Compound  Space group  Case  measured  Theory  Remark  Result
Cr2WO7  Cm, monoclinic  -  -  r2SCAN meta-GGA  the magnetic order is undecided  largest atom-resolved magnetic moment 1.76 μB; saturation magnetization 0.36 T; Fermi-level spin polarization magnitude 91 %; energy change from FM to the most stable non-FM ordering 3 meV per magnetic atom
K2Na7Sb3  P-3m1, trigonal  -  -  HSEsol  -  net magnetic moment μ 0.0 μB per atom
BaMnF6  R-3m, rhombohedral  -  -  r²SCAN+U  -  G-modulus 27 GPa; elastic modulus (E) 71 GPa
PmScSiO5  C2/c, monoclinic  -  -  r2SCAN meta-GGA  -  average volume per atom 13 Å3/atom
Sc2MnAlBi  P-6m2, hexagonal  -  -  r²SCAN+rVV10  -  average volume per atom 22 Å3/atom
KFeO2  I-42d, tetragonal  -  KFeO2 (Pbca): formation enthalpy -691 kJ/mol (298 K, thermochemical tables)  r2SCAN meta-GGA  -  ΔH_f -1.8 eV per atom
Cu2Hg2SnSe5  Cc  -  -  r²SCAN+rVV10  -  calculated band gap 0.0 eV
Li5NbO4  P2_1/m, monoclinic  -  -  r2SCAN meta-GGA  -  average volume per atom 9 Å3/atom
(331) fluorite-type CoSi2 surface  -  spin-restricted  -  r2SCAN meta-GGA  -  surface energy σ 1.9 J m⁻²
NiFe2TaO6  P1, triclinic  -  -  r²SCAN+U  -  ΔH_f -2.1 eV per atom
NbVO5  I-4, tetragonal  -  -  r2SCAN meta-GGA  -  net magnetic moment μ 0.0 μB per atom
CaCuSnS2  Pm, monoclinic  -  -  r2SCAN meta-GGA  -  ΔH_f -1.1 eV per atom
Ca7B2  R-3  -  -  r2SCAN meta-GGA  -  ΔH_f 0.2 eV per atom
DyZr3N2  C2/c, monoclinic  -  -  r2SCAN meta-GGA  -  D_calc 7.58 g/cm³; energy above the convex hull of competing phases 109 meV/atom; total DOS at the Fermi energy 0.63 per eV per atom
MnB  Cmcm, orthorhombic  -  MnB (Pnma): density 6.32 g/cm³ (X-ray)  r2SCAN meta-GGA  -  D_calc 6.54 g/cm³; energy above the convex hull of competing phases 11 meV/atom; cohesive energy 5.17 eV per atom; total DOS at the Fermi energy 0.31 per eV per atom
schiavinatoite (NbBO4)  -  -  density 5.27 g/cm³ (zircon type, X-ray density)  r2SCAN meta-GGA  -  D_calc 5.23 g/cm³; energy above the convex hull of competing phases -53 meV/atom; cohesive energy 6.80 eV per atom
MnSnVO6  P2_1/c, monoclinic  -  -  r²SCAN+U+rVV10  -  largest atom-resolved magnetic moment 3.32 μB; saturation magnetization 0.49 T; energy change from FM to the most stable non-FM ordering 2 meV per magnetic atom
YReFe  Imma, orthorhombic  -  -  r2SCAN meta-GGA  -  D_calc 10.29 g/cm³; cohesive energy 5.50 eV per atom; total DOS at the Fermi energy 0.748 per eV per atom
LaTiVO6  P4mm, tetragonal  -  -  r2SCAN meta-GGA  -  net magnetic moment μ 0.0 μB per atom
GeNb2O7  P1, triclinic  -  -  r²SCAN+rVV10  -  average volume per atom 11 Å3/atom
Sm2CrNiSi4  Pmmn, orthorhombic  -  -  r2SCAN meta-GGA  4f moments left out  net magnetic moment μ 0.0 μB per atom
CF4  I-43m, cubic  -  -  QSGW with the vertex  -  fundamental gap from vertex-corrected quasiparticle self-consistent GW 16.41 eV; minimum direct band gap from QSGW with vertex corrections 16.89 eV
orthorhombic CaMoO3  -  -  density 5.171 g/cm³ (perovskite type, X-ray cell volume)  HSE06 hybrid DFT  -  calculated minimum direct band gap 1.39 eV; D_calc 5.17 g/cm³; energy above the convex hull of competing phases 27 meV/atom
Ti3W4B8  P4_2mc, tetragonal  -  -  DFT (PBEsol)  -  G-modulus 235 GPa; elastic modulus (E) 563 GPa